Simulation summary

PET-OMat-S (machine-learned potential) gives the (11-20) surface of LaYBi2 (R-3m) (11.3 Å film) a surface energy of 0.87 J/m2.

HSEsol gives a (0001)-oriented surface of MgCrO3 (magnesium chromium oxide) (R-3) (9.1 Å slab) a largest spin moment on one atom of 1.962 μB.

rVV10 gives NbFeS5 (niobium iron sulfide) (P21/m) (remark: doubtful: the cell's symmetry or starting geometry may have kept it from a lower structure) a magnetic moment of 0.08 μB/atom.

r²SCAN+D3(BJ) gives a V_Pt^{×} center (next to 3 Se and 3 Te) in PtSeTe (C2/m) (36 atoms/cell) a density of states within about 0.4 eV of the Fermi level of 0.305 states/eV per atom.

PET-OMat-S (machine-learned potential) gives NiAsS (Pca21) (remark: without LO-TO splitting) a highest zone-center phonon of 332 cm-1.

rev-vdW-DF2 gives a (11-20)-oriented surface of Ta-Cu compound TaCu2 (P6/mmm) (10.5 Å slab) (remark: doubtful: it includes the strain energy of another functional's geometry) a surface energy of 2.43 J/m2.

r2SCAN gives Au3CuSn3 (R-3) a bulk modulus of 63 GPa.

PBEsol gives Ag2CuInSe4 (silver copper indium selenide) (I-42m) a lowest optical phonon at the zone centre (negative if imaginary) of 45.79 cm⁻¹.

r2SCAN predicts that BaScAgS2Se (Cmcm) has a lattice constant a of 4.048 Å, a lattice constant b of 13.88 Å and a lattice constant c of 10.27 Å.

SOGGA predicts that a Hf_Zr center (site 3 of 5) in Sc-Zr-Zn compound ScZr12Zn3 (P4/mmm) (1 in every 24 substituted) has a density of states within about 0.4 eV of the Fermi level of 1.079 states/eV per atom.

r²SCAN+D3(BJ) predicts that a Cl_Se center in TaW3S6Se2 (Pmm2) (1 in every 4 substituted) has a density of states within about 0.4 eV of the Fermi level of 0.155 states/eV per atom.

PBEsol predicts that a (100)-oriented surface of U-Co-Al compound U2Co2Al (P4/mbm) (14.0 Å slab) has a density of states within about 0.2 eV of the Fermi level of 1.757 states/eV per atom, a spin polarisation near the Fermi level of 33.74 % and a largest spin moment on one atom of 1.919 μB.

r²SCAN+rVV10 predicts that a V_Co^{×} center in Ta-Ru-Co compound Ta2Ru5Co (P4/mmm) (32-atom supercell, elemental reference states) (remark: doubtful: it includes the strain energy of another functional's geometry) has a formation energy of 2.36 eV.

LDA predicts that a film, in (10-10) orientation, of Ti-Cr compound TiCr2 (~8 Å thick, outermost Cr replaced by Mn) has a density of states within about 0.2 eV of the Fermi level of 1.150 states/eV per atom, a spin polarisation near the Fermi level of 0.28 % and a largest spin moment on one atom of 2.742 μB.

r2SCAN gives a neutral O vacancy (site 1 of 4) in La5Ir2O12 (C2/m) (38-atom cell) a mean outward shift of the defect site's first shell of neighbours of -0.075 Å and a largest shift of a host atom of 0.154 Å.

r2SCAN predicts that Cu3Nb2O8 (copper niobium oxide) (P-1) (remark: not the ground state) has a largest spin moment on one atom of 0.681 μB. Measurements on it find an ordered moment of 0.69 μB (triclinic, polar helicoidal magnetic phase, powder, for Cu, 1.6 K).

OFR2 predicts that the W-Cr-Fe-Al compound WCrFeAl (F-43m) has a calculated band gap of 0.00 eV.

SevenNet-l3i5 (machine-learned potential) gives TiVO4 (I41md) a transverse speed of sound in a polycrystal of 4.606 km/s and an elastic Debye temperature of 701.0 K.

HSE06 gives a (100)-oriented surface of Sn3Ge4 (tin germanide) (C2/m) (H-passivated thin film, t = 14.1 Å) an electron affinity of 4.07 eV.

r²SCAN+SOC gives a Mo_Ti center (14-fold site) in Ti-Mn-Rh compound Ti3MnRh2 (P4/mmm) (1 in every 12 substituted) a density of states within about 0.4 eV of the Fermi level of 0.807 states/eV per atom.

PBEsol predicts that a V_Ru^{×} center in Mg-Ru compound Mg3Ru (I4/mmm) (32-atom supercell, Ru-rich conditions) has a formation energy of 0.21 eV.

PBEsol gives a W_Ta center in TaNbMo2C2 (tantalum niobium molybdenum carbide) (P3m1) (1 in every 4 substituted) a density of states within about 0.4 eV of the Fermi level of 0.388 states/eV per atom.

mBEEF gives a (101)-oriented surface of Y-Cu-Bi compound YCuBi2 (P4/nmm) (8.1 Å slab) a density of states within about 0.2 eV of the Fermi level of 0.234 states/eV per atom.

r2SCAN predicts that Sc2NiAl4Si2 (I4/mmm) has a formation energy of -0.61 eV/atom.